Calculated properties

[SevenNet-0 (machine-learned potential)] MoW2GeSi5 (Cm), -1.5% uniaxial strain along [001]: V/N = 13.9 Å³ per atom
[hybrid DFT (HSE06)] ZrSi5N8 (F-43m): theoretical Eg^dir = 4.745 eV
[PET-OMAD-S (machine-learned potential)] ZrHfN2 (C2/m) (remark: without LO-TO splitting): ω_max(Γ) = 503 1/cm
[DFT (PBEsol)] tungsten diphosphide (WP2) (C2/m), +1% biaxial strain in the (100) plane: maximum distance from P to its first-shell neighbors = 2.779 Å, lattice strain Δd/d0 of the (100) planes = -0.576 %
[rSCAN] Ga2Co3Fe3C (P4mm), at 1.5 GPa: electronic DOS in a window of about ±0.2 eV centered on the Fermi energy = 0.548 states/eV per atom, spin polarization ratio near the Fermi energy = -16.37 %, largest local magnetic moment (spin contribution) = 2.792 Bohr magnetons
[SevenNet-l3i5 (machine-learned potential)] Zn7S2Se5 (R3m): elastic constant C44 = 20.19 GPa, polycrystalline Poisson's ratio ν (Hill average) = 0.332, longitudinal wave speed cL in a polycrystal = 4.407 km s⁻¹, speed of sound (shear waves, polycrystal) = 2.209 km s⁻¹, Debye temperature from elastic constants = 260.7 K
[DFT (PBEsol)] silver chromium disulfide (AgCrS2) (R3m): V/N = 17.4 Å³ per atom [expt.: volume = 17.93 Å³/atom (4 K, diffraction)]
[DFT (PBE)] NiCo2Fe3 (P-3m1): formation energy per atom = 0.00 eV atom⁻¹
[EAM (force field)] nickel monoaluminide (NiAl) (P2_13): V/N = 14.2 Å³ per atom [expt.: NiAl (Pm-3m): volume = 11.96 Å³/atom (diffraction)]
[DFT (PBE)] Sn2Ga2Ni3 (Cm): electronic DOS in a window of about ±0.2 eV centered on the Fermi energy = 0.480 states/eV per atom
[DFT (PBEsol)] PtNi3Ge2Si2 (Pm): minimum first-shell coordination distance d_min of Ge = 2.305 Å, maximum distance from Ge to its first-shell neighbors = 2.888 Å
[GLLB-SC] CdZnTeSe (R3m): electron band mass = 0.10 m_0
[PET-MAD-S 1.6 (machine-learned potential)] ZnCdIn4Se8 (C2): formation energy per atom = -0.74 eV atom⁻¹
[DFT (PBEsol)] MoTiZr2N4 (I-4m2): theoretical bandgap = 0.00 eV
[SevenNet-l3i5 (machine-learned potential)] Zr2S3Te (R-3m): modulus of rigidity (Hill average) = 17.26 GPa, Hill Young's modulus EH = 44.92 GPa, elastic constant C11 = 55.59 GPa, elastic constant C12 = 23.57 GPa, elastic constant C13 = 26.91 GPa, elastic constant C33 = 78.10 GPa
[r²SCAN+rVV10] MoWTe4 (P-6m2): bulk elastic modulus = 40 GPa